Simulation summary

* Cs2PdF6 (Fm-3m): r²SCAN (remark: without LO-TO splitting) highest-frequency Γ mode without LO–TO splitting 588 1/cm
* MoFe2Al (I4/mmm): LAK (remark: doubtful: it relaxed to a cell whose proportions differ from the given one's by over 8%) N(E) within ~0.4 eV of E_F 0.498 states/eV per atom, max. atomic spin moment m_s 2.866 μB
* La4PdNiO8 (C2/m): GGA-PBE (remark: not the ground state) net magnetization 0.1 μB per atom
* TlCl (Fm-3m): GGA-PBE K_0 18 GPa [lab value: TlCl (Pm-3m): bulk modulus 23.6 GPa]
* SbPbS2 (P63/mmc): r²SCAN N(E) within ~0.2 eV of E_F 0.319 states/eV per atom
* GaInB2N4 (P4/mmm): GGA-PBEsol N(E) within ~0.2 eV of E_F 0.091 states/eV per atom
* PbSn (R-3m): DFT-LDA V/N 27 Å3/atom
* Na6CrP4 (P63mc): GGA-PBE net magnetization 0.0 μB per atom
* PbMgBr2I2 (Pmm2): r2SCAN+D3(BJ) (remark: doubtful) directional harmonic mean hole mass ⟨1/m_h*⟩⁻¹ 1.579 m0
* CuInO2 (P4mm), at 2 GPa: GGA-PBE (remark: doubtful) maximum first-shell O–neighbour separation r_max 2.288 Å
* Mg2Sn2HfO8 (C2/m): MACE-MPA-0 (machine-learned potential) lowest Γ-point phonon frequency excluding acoustic modes (imaginary reported as negative) 57.95 1/cm
* Nb2WMoO8 (C2/m), under biaxial strain of +0.8% in the (100) plane: GGA-PBE V/N 12 Å3/atom
* ordered AlP0.8As0.2 (Imm2), uniaxial [100] strain of -2%: GGA-PBEsol (remark: without LO-TO splitting) highest-frequency Γ mode without LO–TO splitting 447 1/cm
* AlB2P2Sb (P3m1), using the AlB2P2As cell parameters: GGA-PBE K_0 146 GPa
* SrAl2HfO6 (Imm2), under biaxial strain of -1.6% in the (001) plane: GGA-PBE total energy per atom referenced to zero strain 5.639 meV per atom, direction-averaged in-plane stress σ_ip (positive for tension) -5.178 GPa
* Ba3ZrTi2O9 (Pmm2), under biaxial strain of +1.2% in the (001) plane: r²SCAN (remark: doubtful) directional harmonic mean hole mass ⟨1/m_h*⟩⁻¹ 1.340 m0
* Ba3ZrNb2O9 (P4/mmm): GGA-PBEsol formation enthalpy -3.1 eV per atom
* Cs2PdAs2 (Cmcm): GGA-PBE a-axis length 7.176 Å, b 15.35 Å, c lattice constant 6.463 Å, crystallographic density D_x 4.872 g cm⁻³, mean nearest-neighbor separation 2.933 Å
* MnGa2Se4 (I-42m): GGA-PBEsol net magnetization 0.0 μB per atom
* Ba2BiTaO6 (Amm2): r²SCAN formation enthalpy -2.6 eV per atom
* Hg2SeTe (P3m1): Stillinger-Weber (force field) (remark: without LO-TO splitting) highest-frequency Γ mode without LO–TO splitting 206 1/cm
* TaWN2 (Imm2): AM05 (remark: doubtful: it includes the strain energy of another functional's geometry) formation enthalpy -0.7 eV per atom
* TaNb4CN4 (Amm2), +0.75% shear strain between [010] and [100]: GGA-PBE N(E) within ~0.2 eV of E_F 0.334 states/eV per atom, total energy per atom referenced to zero strain 0.360 meV per atom, shear stress σ_s 1.401 GPa
* LiNbO3-type ZnSnO3 (R3c), -1% uniaxial strain along [11-20]: GGA-PBEsol V/N 11 Å3/atom
* Ge2SnMgO4 (P4mm), under an applied pressure of 1.5 GPa: rVV10 V/N 15 Å3/atom
* FeCo2Ni (C2/m): PET-OMat-S (machine-learned potential) G_H 73.32 GPa, VRH Young's modulus 193.1 GPa, Voigt-Reuss-Hill Poisson ratio ν_VRH 0.317, polycrystalline longitudinal sound velocity 5.597 km s⁻¹, S-wave velocity of the polycrystalline material 2.900 km s⁻¹, Debye temperature derived from elastic moduli 433.7 K
* Ga2TeSe (P3m1), +1.6% biaxial strain in the (0001) plane: GGA-PBEsol (remark: doubtful: the gap is so narrow that the bands may be crossed or inverted) computed E_gap 0.0 eV [lab value: GaTe0.5Se0.5 (alloy, monoclinic, C2/m): band gap 1.8 eV (nanostructure, photoluminescence)]
* AlB3N3P (P3m1): GW (G0W0@PBE) computed E_gap 1.4 eV
* ZrTi4N5 (R-3m): GGA-PBE a-axis length 3.057 Å, c lattice constant 37.45 Å, crystallographic density D_x 5.797 g cm⁻³, mean nearest-neighbor separation 2.148 Å
* Pb5S2Se2Te (I-4m2): GGA-PBEsol (remark: doubtful: the cell's symmetry or starting geometry may have kept it from a lower structure) a-axis length 4.857 Å, c lattice constant 32.69 Å, crystallographic density D_x 5.967 g cm⁻³, mean nearest-neighbor separation 2.900 Å, shortest bond length from Te to its first coordination sphere 3.115 Å, maximum first-shell Te–neighbour separation r_max 3.115 Å
* Pt2Pd2GeSi3 (Pm), under biaxial strain of +1% in the (001) plane: GGA-PBEsol maximum first-shell Pt–neighbour separation r_max 3.010 Å, out-of-plane strain ε_⊥ for the (001) orientation -1.010 %
* TaTi2PdSi4 (Pmmm), under an applied pressure of 5 GPa: PET-OMAD-S (machine-learned potential) V/N 14 Å3/atom